Simulation summary

Calculations on Ag3AsS4 (Pmn21) with HSE06 hybrid DFT yield a lattice parameter a of 7.918 Å, a unit-cell parameter b of 6.994 Å and a unit-cell edge length c of 6.663 Å. As measured, it has a = 7.801, b = 6.973, c = 6.567 Å (diffraction, on the paper's own axes).
Calculations on the (010) surface of BaMgF4 (Cmc21) (14.6 Å film) with HSE06 hybrid DFT yield a ⟨dNN⟩ of 2.079 Å, a separation of the film's two opposite outermost atomic planes of 12.95 Å and a minimum nearest-neighbour distance of 1.928 Å.
With r2SCAN+D3(BJ), we obtain for ScPd₆Ga₂ (C2/m) a near-Fermi-level density of states (DOS, window half-width ≈ 0.2 eV) of 0.383 states/eV per atom.
With DFT (PBEsol), we obtain for a Vac(Pd)⁰ center in MgLa₂Pd₂ (P4/mbm) (30-atom supercell, elemental reference states) a formation energy of 1.7 eV.
With v2-sregTM, we obtain for Pd₈SbP₂ (C2/m) a near-Fermi-level density of states (DOS, window half-width ≈ 0.4 eV) of 0.388 states/eV per atom.
Calculations on a Sb(In)⁰ center (site 1 of 3) in In₅GaP₄Sb₂ (C222) (24-atom supercell, elemental reference states) with r2SCAN meta-GGA yield a formation energy of 2.0 eV.
Calculations on LaRhSiN (P4/nmm) with r2SCAN meta-GGA yield a lattice parameter a of 3.992 Å, a unit-cell edge length c of 8.248 Å, a mass density of 7.172 g/cm3, a ⟨dNN⟩ of 2.075 Å and a minimum nearest-neighbour distance of 1.757 Å.
With v2-sregTM, we obtain for the (001) surface of BaCrO4 (Cmcm) (11.9 Å film) an ionisation energy of 6.9 eV.
Calculations on an Al(Be) center in Fr₂BeSe₂ (Ibam) (sublattice concentration 1/6) with r2SCAN meta-GGA yield a lattice parameter a of 8.001 Å, a unit-cell parameter b of 14.68 Å, a unit-cell edge length c of 6.339 Å, a doped-site bond distance d_avg, averaged over the 4 nearest neighbours of 2.405 Å and a ΔV/V (per-atom volumes) of 6.481 %.
Calculations on a H(O) center in AuOCl (R3̄) (sublattice concentration 1/12) with r2SCAN+D3(BJ) (remark: doubtful: it includes the strain energy of another functional's geometry) yield a substitution energy of 1.6 eV.
With HSE06 hybrid DFT, we obtain for RbLiZnS₂ (I4̄m2) an electron effective mass m* of 0.26 m_0.
With HSE06 hybrid DFT, we obtain for BaTi₂AlO₆ (Cm) a theoretical widest DOS gap near the Fermi level EF of 1.898 eV, a theoretical E_LUMO − E_HOMO of 1.718 eV and a maximum local spin moment of 0.750 μB.
Calculations on Ta₄Co₃ (P6/mmm) with HSE06 hybrid DFT yield a near-Fermi-level density of states (DOS, window half-width ≈ 0.4 eV) of 0.617 states/eV per atom.
With MACE-MPA-0 (machine-learned potential), we obtain for Zr₂TiPt₉ (P3̄m1) a polycrystalline shear wave velocity of 2.417 km s⁻¹ and a Debye temperature from elastic constants of 318.5 K.
Calculations on a Nb(V) center in VW₂Si₆ (I4/mmm) (sublattice concentration 1/4) with MACE-MPA-0 (machine-learned potential) yield a substitution energy of 0.1 eV.
Calculations on epsilon-TiO with DFT-LDA yield a near-Fermi-level density of states (DOS, window half-width ≈ 0.4 eV) of 0.287 states/eV per atom.